Calculated properties

Mn$_{5}$Ir$_{4}$Pd [P4/mmm, No. 123]
functional: PBE
net magnetization: 0.00 Bohr magnetons per atom

Ba$_{2}$Lu$_{2}$O$_{5}$ [Pmma, No. 51]
functional: HSE06
net magnetization: 0.00 Bohr magnetons per atom

LiNiCrO$_{3}$ [C2/m, No. 12]
functional: r²SCAN+U
net magnetization: 0.00 Bohr magnetons per atom

TlInZr2Te4 [P-3m1]
functional: r2SCAN
net magnetization: 0.00 Bohr magnetons per atom

Hf$_{2}$Ni$_{21}$Be$_{6}$ [Fm$\bar{3}$m, No. 225]
functional: r2SCAN
remark: the magnetic order is undecided
net magnetization: 0.10 Bohr magnetons per atom

MgZrN2 [R-3m]
functional: PBE
net magnetization: 0.00 Bohr magnetons per atom

Lu$_{2}$CSe [R$\bar{3}$m, No. 166]
functional: r²SCAN+rVV10
net magnetization: 0.00 Bohr magnetons per atom

NaCrHfTe$_{4}$ [Cm, No. 8]
functional: r2SCAN
net magnetization: 0.00 Bohr magnetons per atom

Ca$_{2}$U$_{2}$N$_{5}$ [Cmcm, No. 63]
functional: r2SCAN
net magnetization: 0.00 Bohr magnetons per atom

V(P$_{2}$)(SO$_{4}$) [P4/n, No. 85]
functional: r²SCAN+U
net magnetization: 0.00 Bohr magnetons per atom

Li$_{5}$Sc$_{2}$Zr$_{3}$S$_{10}$ [P3m1, No. 156]
functional: r2SCAN
net magnetization: 0.00 Bohr magnetons per atom

AlSiS3 [C2/m]
functional: r²SCANh
net magnetization: 0.00 Bohr magnetons per atom

ThO(CN2) [C2/m]
functional: r2SCAN
net magnetization: 0.00 Bohr magnetons per atom

Ta5Si3N [P63/mcm]
functional: PBE
net magnetization: 0.00 Bohr magnetons per atom

PbBiTe$_{2}$Br [Pnma, No. 62]
functional: r²SCAN+rVV10
net magnetization: 0.00 Bohr magnetons per atom

CaGa2Se4 [I-4]
functional: r²SCAN+rVV10
net magnetization: 0.00 Bohr magnetons per atom

Sr$_{3}$Ir$_{2}$O$_{9}$ [Cm, No. 8]
functional: r²SCAN+rVV10
net magnetization: 0.00 Bohr magnetons per atom

Li$_{5}$InO$_{4}$ [C2/m, No. 12]
functional: r2SCAN
net magnetization: 0.00 Bohr magnetons per atom

K$_{2}$FeS$_{2}$F [P$\bar{3}$m1, No. 164]
functional: r2SCAN
net magnetization: 0.00 Bohr magnetons per atom

Hf$_{5}$Ni$_{4}$Rh$_{2}$As$_{6}$ [Cm, No. 8]
functional: r2SCAN
net magnetization: 0.00 Bohr magnetons per atom

Cs$_{3}$SnF$_{5}$ [Cm, No. 8]
functional: r2SCAN
net magnetization: 0.00 Bohr magnetons per atom

TlCdI$_{2}$Cl [Pmc2$_{1}$, No. 26]
functional: r²SCAN+rVV10
net magnetization: 0.00 Bohr magnetons per atom

Mo$_{2}$FeB$_{2}$ [P4/mbm, No. 127]
functional: r2SCAN
net magnetization: 0.00 Bohr magnetons per atom

Rb$_{2}$AgMoF$_{6}$ [Fm$\bar{3}$m, No. 225]
functional: PBE
net magnetization: 0.30 Bohr magnetons per atom

ZnFe5O8 [F-43m]
functional: r²SCAN+U
net magnetization: 1.14 Bohr magnetons per atom
experimental value: Zn0.5Fe2.5O4 (alloy, spinel, Fd-3m): saturation moment per atom = 0.829 μB

CdVO$_{3}$ [Pnma, No. 62]
functional: r²SCAN+U
net magnetization: 0.20 Bohr magnetons per atom
experimental value: net moment = 0.2 μB/atom (roughly, at 2 K, by SQUID magnetometry, on a polycrystal)

Rh$_{2}$VSn [I4/mmm, No. 139]
functional: r2SCAN
net magnetization: 0.00 Bohr magnetons per atom

SrSn$_{2}$As$_{2}$ [P$\bar{3}$m1, No. 164]
functional: HSE06
net magnetization: 0.00 Bohr magnetons per atom

inverse trirutile Cr$_{2}$WO$_{6}$
functional: r²SCAN+U+rVV10
net magnetization: 0.00 Bohr magnetons per atom

NaCuFe$_{2}$O$_{4}$ [P$\bar{3}$m1, No. 164]
functional: r²SCAN+U
net magnetization: 0.00 Bohr magnetons per atom

Zr4Ti3W5 [Amm2]
functional: PBE
net magnetization: 0.00 Bohr magnetons per atom

InVMoO$_{7}$ [P6$_{3}$, No. 173]
functional: r2SCAN
net magnetization: 0.00 Bohr magnetons per atom